DFT results

Mo substituting for Ta in TaNbP2 (space group P-6m2) (1 in 9) was studied in WC, where its near-Fermi-level density of states (DOS, window half-width ≈ 0.4 eV) equals 0.224 states/eV per atom.
The Zr_Y defect in monoclinic yttrium germanide (YGe₃) (space group C2/c) (1 in 8) was studied in DFT (PBEsol), where its near-Fermi-level density of states (DOS, window half-width ≈ 0.4 eV) equals 0.313 states/eV per atom.
Within DFT (PBEsol), the Cl_S defect (next to 4 Mo) in rhombohedral Mo₆SbS₈ (space group R3̄) (12.5% Cl) (remark: doubtful: the average over energy may be far from the value at the Fermi level itself, and can even change the other way) is found to have a near-Fermi-level density of states (DOS, window half-width ≈ 0.4 eV) of 0.222 states/eV per atom.
Within RPBE, a neutral Sn-on-Se antisite in SnCdSeTe (space group R3m) (28-atom cell) is found to have a near-Fermi-level density of states (DOS, window half-width ≈ 0.4 eV) of 0.217 states/eV per atom.
Within DFT (PBEsol), hexagonal MnFeP is found to have a near-Fermi-level density of states (DOS, window half-width ≈ 0.4 eV) of 0.761 states/eV per atom, a DOS spin polarization near EF of -29.18 % and a maximum local spin moment of 2.774 μ_B. In the lab, MnFeP (Pnma) shows an ordered moment of 2.6 μB (for Mn).
Within DFT-LDA, hexagonal CuGa₂SiN₄ (space group P6̄m2) is found to have a near-Fermi-level density of states (DOS, window half-width ≈ 0.4 eV) of 0.167 states/eV per atom.
Within PW91, NbTi3Si4 (space group Pmmm) (under +1% of biaxial strain in the (001) plane (on the ordered crystal's own axes)) is found to have a near-Fermi-level density of states (DOS, window half-width ≈ 0.4 eV) of 0.610 states/eV per atom.
C15 ZrMo₂ (space group Fd3̄m) was studied in r2SCAN meta-GGA, where its near-Fermi-level density of states (DOS, window half-width ≈ 0.4 eV) equals 0.562 states/eV per atom.